How well do first-principles methods describe cubic LaCoO3?

### Lattice constant a
| source | value | notes |
|---|---|---|
| measured | 3.82 Å | diffraction |
| GGA-PBEsol | 3.777 Å | calculated |
| GGA-PBE | 3.835 Å | calculated |
| r²SCAN | 3.813 Å | calculated |

### Volume
| source | value | notes |
|---|---|---|
| measured | 11.15 Å³/atom | diffraction |
| r2SCAN+U | 10.92 Å³/atom | calculated |
| WC | 10.9 Å³/atom | calculated |
| GGA-PBEsol | 10.81 Å³/atom | calculated |
| r²SCAN | 11.09 Å³/atom | calculated |
| MACE-MPA-0 (machine-learned potential) | 11.7 Å³/atom | calculated |
| PET-OMat-S (machine-learned potential) | 11.32 Å³/atom | calculated |
| AM05 | 10.79 Å³/atom | calculated |
| GGA-PBE | 11.24 Å³/atom | calculated |
| BLYP | 11.78 Å³/atom | calculated |